Computed values

When lawrencite (FeCl2) (R-3m) is calculated with r²SCAN+rVV10 (remark: in its own antiferromagnetic order), the net moment is 0.00 μB/atom. In experiments on FeCl2 (R-3m), the saturation moment per atom is 1.467 μB (single crystal, in a saturating field, 4.2 K, saturation magnetisation above the metamagnetic transition).
When ErPO4 (I41/amd) is calculated with rev-vdW-DF2 (remark: without LO-TO splitting), the top optical phonon is 1031 cm-1. Experiment gives it a highest zone-centre phonon of 1060 cm⁻¹ (single crystal, 295 K, polarised Raman scattering).
When monoclinic ZrS3 (P2_1/m, #11) is calculated with r²SCAN0, the theoretical band gap is 2.95 eV. Measurements on it find an optical gap of 2.17 eV (monoclinic, single crystal, optical transmission).
We ran DFT-PBE on B2 TiCo (Pm-3m, #221) and found that its elastic constant C33 is 259 GPa, its elastic constant C44 is 68.2 GPa and its elastic constant C66 is 68.2 GPa. Measurements on TiCo (Pm-3m) find a C44 of 68 GPa (rectangular parallelepiped resonance).
We ran r²SCAN0 on B2 LuIr and found that its volume is 18.5 Å³/atom. As measured, it has a volume of 18.50 Å³/atom (diffraction).
When cubic NiO (Fm-3m, #225) is calculated with PBE0, the Debye temperature is 632 K. As measured, it has a Debye temperature of 578 K (NaCl structure, from elastic constants, from measured elastic constants).
When cubic Y2O3 is calculated with DFT (LDA), the energy of formation is -3.93 eV/atom. Experimentally, Y2O3 (Ia-3) has a formation enthalpy of -1905 kJ/mol, or -3.949 eV/atom (cubic, 298 K).
When rock-salt ZrN (Fm-3m) is calculated with DFT-HSE06, the lattice constant a is 4.562 Å. When it is measured, a = 4.577 Å (fcc).
We ran DFT-r2SCAN on jeppeite (K2Ti6O13) (C2/m) and found that its cohesive energy is 6.38 eV per atom.
We ran DFT-r2SCAN on monoclinic Ca2AlTaO6 (P2_1/c, #14) (remark: of the electrons alone, at long wavelengths) and found that its birefringence is 0.0140.
We ran MS2 on orthorhombic TlHgCl3 (Pnma, #62) and found that its energy of formation is -0.81 eV/atom.
When Ti3AlC2 (P63/mmc) is calculated with DFT-HSE06, the energy of formation is -0.90 eV/atom.
When tetragonal Cs5P5Se12 (P-4, #81) is calculated with revPBE+D3, the lattice constant a is 13.776 Å and the lattice constant c is 7.566 Å. Experimentally, it has a = 13.968, c = 7.546 Å (292 K, diffraction).
We ran PBE0 on spinel Ag2MoO4 (at the r2SCAN geometry) and found that its theoretical band gap is 4.33 eV. Measurements on it find an optical gap of 3.38 eV (the highest of five samples, the lowest being 3.30 eV, at an unstated temperature, by diffuse reflectance, on a powder).
When KTP-type KTiO(AsO4) is calculated with r²SCAN+D4, the lattice constant a is 13.098 Å, the lattice constant b is 6.565 Å and the lattice constant c is 10.748 Å. When it is measured, a = 13.13, b = 6.581, c = 10.781 Å (diffraction, on the paper's own axes).
We ran PBE0 on orthorhombic PdSe2 (Pbca) (on the r2SCAN structure) and found that its theoretical least direct gap is 2.23 eV.
When Heusler Ni2MnSn (Fm-3m) is calculated with DFT-PBEsol, the lattice constant a is 5.963 Å. In the lab, it shows a = 6.048 Å (L2_1 (Heusler)).
When chalcocyanite (CuSO4) is calculated with revPBE+D3, the static permittivity is 11.6. Experimentally, it has a static permittivity of 10.3 (293 K, anhydrous).
When Cs3As (P63cm) is calculated with rVV10, the energy of formation is -0.38 eV/atom.
When Nowotny–Juza LiZnN is calculated with rVV10, the volume is 10.1 Å³/atom. Measurements on it find a volume of 9.67 Å³/atom (diffraction).
When Eu9MgB20O41S2 (P63/m) is calculated with r²SCANh, the net moment is 0.78 μB/atom.
When cyanospinel K2Cd(CN)4 is calculated with DFT-PBE, the bulk modulus is 15 GPa.
We ran rev-vdW-DF2 on alpha-Rh2O3 and found that its volume is 10.7 Å³/atom.
We ran DD-RSH-CAM with spin-orbit coupling on orthorhombic CsYZnSe3 (Cmcm, #63) (structure relaxed with r2SCAN+rVV10) and found that its theoretical band gap is 3.59 eV. Experiment gives CsYZnSe3 (Cmcm) a band gap of 2.29 eV (orthorhombic, single crystal, (001) face).
We ran DFT-HSE06 on Tl6SI4 (P4/mnc) and found that its lattice constant a is 9.472 Å and its lattice constant c is 9.932 Å. In the lab, it shows a = 9.176, c = 9.588 Å (293 K, diffraction).
We ran HISS on orthorhombic ZnSiN2 (at the r2SCAN geometry) and found that its theoretical least direct gap is 6.10 eV.
We ran DFT-PBE on Ba3P3O10Cl (Pca21) and found that its theoretical band gap is 5.27 eV.
When trigonal Ba3Bi2TeO9 (P-3c1, #165) (at the r2SCAN geometry) is calculated with LAK, the theoretical band gap is 2.83 eV.
We ran HSEsol on monoclinic Cs2Hg3I8 (Cm, #8) and found that its theoretical band gap is 2.67 eV.
We ran r²SCAN0 on PbO (P4/nmm) and found that its lattice constant a is 3.942 Å and its lattice constant c is 5.445 Å. In experiments on PbO (P4/nmm), a = 3.976, c = 5.023 Å (tetragonal).
We ran vdW-DF-cx on rhombohedral B4C (R-3m, #166) and found that its longitudinal speed of sound is 13.5 km/s, its transverse speed of sound is 8.30 km/s and its Debye temperature is 1392 K. Experiment gives B4C (R-3m) a longitudinal speed of sound of 14500 m/s (ceramic, sintered), a transverse speed of sound of 8.65 km/s (ceramic, hot pressed, 99.5% dense, ultrasonic) and a Debye temperature of 1480 K (polycrystal, from elastic constants, ultrasonic pulse-echo overlap).
When KAg2SbS3 (P-1) is calculated with DFT-PBEsol, the lattice constant a is 6.682 Å, the lattice constant b is 9.315 Å, the lattice constant c is 10.791 Å, the cell angle α is 90.76 degrees, the cell angle β is 92.99 degrees and the cell angle γ is 90.63 degrees.